First-principles data

## Co2Ag3Cu (space group P3m1), (11-20) surface, 4.0 Å film
SevenNet-0 (machine-learned potential) results
surface energy γ: 1.3 J m⁻²

## As1 Ga1 In2 P2 (space group Cm, #8)
SCAN+rVV10 results
harmonic average of the effective mass of holes over crystal directions: 0.124 m_e

## La1 P1 Rh1 (space group I4₁md, #109), (110) facet, film thickness 5.8 Å
HSEsol+SOC results
remark: doubtful: it includes the strain energy of another functional's geometry
surface energy γ: 1.3 J m⁻²

## As1 Hf1 (space group Cmcm, #63)
r2SCAN results
density of states within about 0.4 eV of the Fermi energy: 0.395 states/eV per atom

## KAuCl₄ (potassium gold(III) chloride) (space group P2₁/c, #14)
HSE06@PBE results
calculated E_LUMO − E_HOMO: 2.749 eV

## Co6 Ga4 Ge3 Sn1 (space group C2, #5)
PET-OMat-S (machine-learned potential) results
transverse acoustic velocity vT in polycrystalline form: 2.494 km s⁻¹
Debye temperature from elastic wave velocities: 345.7 K

## Ga3 Rh1 Sc2 (space group P6₃/mmc, #194)
PBEsol results
remark: without LO-TO splitting
top zone-centre optical mode: 305 cm⁻¹

## Ti₃Al (trititanium aluminide) (space group I4/mmm, #139)
PET-MAD-S 1.6 (machine-learned potential) results
ΔHf: -0.2 eV atom⁻¹
experiment: Ti3Al (ε): formation enthalpy -110 kJ/mol

## Co5 Ru3 Si8 (space group R3, #146)
r2SCAN results
density of states within about 0.4 eV of the Fermi energy: 0.287 states/eV per atom
spin polarization near the Fermi level: -27.18 %
largest on-site spin moment: 0.934 μB

## Ir3 Ti1 (space group P6₃/mmc, #194), Mo-on-Ti substitution (Mo_Ti), 1 in every 6 substituted
r2SCAN results
substitution energy: 1.0 eV

## Mo1 O8 V1 W2 (space group Cmm2, #35), (010) facet, film thickness 6.8 Å
r2SCAN results
surface energy γ: 1.1 J m⁻²

## Cd1 S2 Se1 Zn2 (space group R3m, #160), neutral Zn vacancy (V_Zn) (next to 4 S), 24-atom simulation cell
HSE06 results
calculated max. energy gap near EF: 2.230 eV
calculated E_LUMO − E_HOMO: 0.000 eV

## TaMo (space group P4mm), (110) surface, 9.0 Å film
r2SCAN results
average nearest-neighbor distance: 2.690 Å
separation of the film's two opposite outermost atomic planes: 6.753 Å
min. internuclear distance: 2.635 Å

## Cu1 Ge1 Si1 Ti1 (space group P4/nmm, #129), (100) facet, film thickness 5.4 Å
r²SCAN+rVV10 results
surface energy γ: 2.2 J m⁻²

## Hf4 Mo1 Pd3 (space group P4/mmm, #123), (110) facet, film thickness 9.2 Å
HSE12s results
work function: 4.0 eV

## Nb2Mn3Ge (space group P63/mmc)
PBEsol results
B0: 230 GPa

## Li3 Na2 O5 Sb1 (space group Cm, #8)
HSE06 results
D_calc: 3.621 g cm⁻³
average nearest-neighbor distance: 2.022 Å
unit-cell parameter a: 10.15 Å
b lattice parameter: 4.108 Å
unit-cell edge length c: 6.234 Å
∠(a, c) of the conventional cell: 108.7 degrees

## CsRbNb2N4 (space group F-43m)
r2SCAN results
vL (polycrystal): 5.744 km s⁻¹
transverse acoustic velocity vT in polycrystalline form: 2.657 km s⁻¹
Debye temperature from elastic wave velocities: 318.8 K

## Cd1 Se5 Sn4 (space group I4, #79), neutral Se vacancy (V_Se) (next to 1 Cd and 5 Sn), 30-site supercell, all Δμ = 0 relative to the elemental phases
HSE06 results
remark: doubtful: it includes the strain energy of another functional's geometry
defect formation enthalpy ΔHf: 1.7 eV

## Co1 Cu1 Fe1 Ge2 (space group Pmma, #51), Li-on-Cu substitution (Li_Cu), doped with 25% lithium
PBEsol results
density of states within about 0.4 eV of the Fermi energy: 0.651 states/eV per atom

## Hf2 N2 Se1 (space group P6₃/mmc, #194), P-on-N substitution (P_N), 1 in every 16 substituted
HSE06 results
unit-cell parameter a: 3.663 Å
unit-cell edge length c: 13.20 Å
mean dopant–neighbour distance over the 4 closest atoms: 2.392 Å
change in cell volume per atom: 2.947 %

## Ba2MgAsSb (space group Cmc21), (100) surface, 7.1 Å film
HISS+SOC results
conduction band minimum below the vacuum level: 2.9 eV

## Ti2Ni2Zn3 (space group R-3m), Co substituting for Ni, 1 in 8
r2SCAN results
substitution energy: 0.3 eV

## BaAlBO3F2 (space group P-62c), As substituting for O, 1 in 18
r²SCAN+D3(BJ)-ATM results
remark: doubtful: it includes the strain energy of another functional's geometry
substitution energy: 8.7 eV

## B4 Pd1 Pt5 (space group C2, #5)
HSE06 results
mean atomic volume: 12 A^3/atom

## Mo2 Nb3 (space group I4/mmm, #139)
SG4 results
density of states within about 0.4 eV of the Fermi energy: 0.801 states/eV per atom

## Li2 Lu1 S4 Y1 (space group I4̄m2, #119)
PBEsol results
B0: 61 GPa

## Sc3GeS2 (space group P-3m1)
HSE06 results
density of states within about 0.4 eV of the Fermi energy: 0.299 states/eV per atom

## Cu4 Ge1 S8 Si1 Zn2 (space group C2, #5)
PBEsol results
mean atomic volume: 18 A^3/atom

## Ga₂Te₅ (digallium pentatelluride) (space group I4/m, #87), (101) facet, film thickness 5.1 Å
PBEsol results
calculated Eg^dir: 1.418 eV
experiment: Ga2Te5 (I4/m): smallest direct gap 1.36 eV (film, optical absorption corrected for scattering)

## NiAu7 (space group Fm-3m), neutral Au vacancy (next to 12 Au), 32-atom cell, Ni-rich
HSE06 results
remark: doubtful: it includes the strain energy of another functional's geometry
defect formation enthalpy ΔHf: 0.6 eV

## L21 Co₂FeAl
PBEsol+DMFT results
largest persistent d-electron local moment in the paramagnet: 2.564 μB
maximum instantaneous local moment of a d shell: 2.777 μB